formula & symmetry & system & theory & result & measured \\
\hline
plumbous oxide & P2$_{1}$2$_{1}$2$_{1}$, #19 & - & HISS & calculated minimum direct band gap 3.543 eV & PbO (P4/nmm): smallest direct gap 2.84 eV (300 K, optical absorption) \\
V$_{8}$Au & I4/mmm, #139 & (110) surface, 12.5 Å film & DFT (PBEsol) & surface formation energy 3.3 J/m² & - \\
MnFe$_{3}$PtPd & Pmm2, #25 & (110) surface, 8.5 Å film & r2SCAN meta-GGA & total magnetic moment per atom 2.3 Bohr magnetons per atom & - \\
ilmenite-type ZnTiO3 & R-3 & - & HSE06 hybrid DFT & cell volume per atom 10 Å3/atom & - \\
In$_{2}$MnZr$_{2}$Se$_{6}$ & C2/m, #12 & - & DFT (PBEsol) & ΔE$_{f}$ -0.9 eV atom⁻¹ & - \\
Y$_{5}$Cu$_{4}$Ga & P4/mmm, #123 & (110) surface, 4.9 Å film & DFT-LDA & vacuum work function 3.4 eV & - \\
Ga$_{6}$SbAs$_{5}$ & P31m, #157 & - & PBEsol0 & calculated largest spacing between adjacent energy levels near the Fermi level 1.774 eV; calculated energy of the lowest unoccupied state relative to the highest occupied state 1.774 eV & - \\
alpha-cristobalite germanium(IV) oxide & P4$_{1}$2$_{1}$2, #92 & $\mathrm{H_{i}}$[0] center, 24-atom cell, O-rich & DFT (PBEsol) & defect formation energy 1.1 eV & - \\